CaCu₂Si₂N (No. 139); MACE-MPA-0 (machine-learned potential) (remark: without LO-TO splitting); top zone-centre optical mode: 839 cm⁻¹
Sc₃GeTe₂ (No. 71); HSE06 hybrid DFT (remark: without LO-TO splitting); top zone-centre optical mode: 252 cm⁻¹
Na4Pt2S2TeSe (Cm); PET-OMAD-S (machine-learned potential) (remark: without LO-TO splitting); top zone-centre optical mode: 317 cm⁻¹
1T-PdSe₂ (No. 164), uniaxial strain ε = +2% along [0001]; DFT-LDA (remark: without LO-TO splitting); top zone-centre optical mode: 232 cm⁻¹; vs experiment: unstrained PdSe2 (orthorhombic puckered pentagonal layered, Pbca): highest zone-centre phonon = 271.5 cm⁻¹ (300 K, Raman)
NbZr₂C (No. 63), (010)-plane biaxial strain: +2%; r2SCAN meta-GGA (remark: without LO-TO splitting); top zone-centre optical mode: 469 cm⁻¹
YCuAl₂ (No. 63); SevenNet-l3i5 (machine-learned potential) (remark: doubtful: it relaxed to a cell whose proportions differ from the given one's by over 8%; without LO-TO splitting); top zone-centre optical mode: 315 cm⁻¹
GaN, (101̄0)-plane biaxial strain: +3%; PBE0 (remark: without LO-TO splitting); top zone-centre optical mode: 664 cm⁻¹; vs experiment: unstrained GaN (P63mc): highest zone-centre phonon = 692 cm⁻¹ (300 K, inelastic x-ray scattering)
SrHOCl (No. 186); r2SCAN meta-GGA (remark: without LO-TO splitting); top zone-centre optical mode: 3772 cm⁻¹
SrPdTe (P-6m2); PET-MAD-S 1.6 (machine-learned potential) (remark: without LO-TO splitting); top zone-centre optical mode: 178 cm⁻¹
HfZrZnIn (No. 99), in the unit cell of HfTiZnIn; HSE06 hybrid DFT (remark: without LO-TO splitting); top zone-centre optical mode: 216 cm⁻¹
Zn₂N (No. 58); HSEsol (remark: without LO-TO splitting); top zone-centre optical mode: 423 cm⁻¹
C40 VSi₂, uniaxial strain ε = +1.2% along [112̄0]; CHGNet 0.3.0 (machine-learned potential) (remark: without LO-TO splitting); top zone-centre optical mode: 325 cm⁻¹